At the r2SCANh level, chalcopyrite MgSiP2 (space group I-42d) shows a heat of formation of -0.54 eV atom⁻¹.
According to r2SCAN meta-GGA, black phosphorus (P) has a heat of formation of 0.00 eV atom⁻¹. As measured, P (red, triclinic) has a formation enthalpy of -17.6 kJ/mol (298 K).
According to r2SCAN meta-GGA, Fe3Ga4 (space group C2/m) has a heat of formation of -0.11 eV atom⁻¹.
According to r2SCAN meta-GGA, Sc2Ti2O7 (space group Fd-3m) has a heat of formation of -3.50 eV atom⁻¹.
At the r2SCAN meta-GGA level, Co2Al5 (space group P63/mmc) shows a heat of formation of -0.41 eV atom⁻¹. Measurements on Co2Al5 (P63/mmc) find a formation enthalpy of -290 kJ/mol, or -0.43 eV/atom (experimental value quoted from de Boer et al.).
At the r2SCAN+rVV10 level, MgHg7Te8 (space group F-43m) shows a heat of formation of -0.26 eV atom⁻¹.
At the r2SCAN meta-GGA level, PrGeSi (space group I41md) shows a heat of formation of -0.63 eV atom⁻¹.
According to HSEsol, CdZn2Te3 (space group Cc) has a heat of formation of -0.56 eV atom⁻¹.
According to r2SCAN meta-GGA, K3Ca2BiO6 (space group C2/m) has a heat of formation of -2.08 eV atom⁻¹.
According to r2SCAN meta-GGA, LiSnTe2 (space group C2/c) has a heat of formation of -0.56 eV atom⁻¹.
At the r2SCAN+U level, BeRh2O4 (space group Pnma) shows a heat of formation of -1.59 eV atom⁻¹.
At the r2SCAN+rVV10 level, Ca4TeSe3 (space group R3m) shows a heat of formation of -1.88 eV atom⁻¹.
According to r2SCAN meta-GGA, tetragonal CaTiO3 has a heat of formation of -3.43 eV atom⁻¹. In experiments on CaTiO3 (Pnma), the formation enthalpy is -1660.6 kJ/mol, or -3.4422 eV/atom (298 K).
According to r2SCAN meta-GGA, Th6Mn23-type Y6Fe23 has a heat of formation of -0.02 eV atom⁻¹.
At the r2SCAN+rVV10 level, Y4Te7 (space group P-42m) shows a heat of formation of -1.50 eV atom⁻¹.
At the r2SCAN+rVV10 level, YGa2S4 (space group R-3m) shows a heat of formation of -1.22 eV atom⁻¹.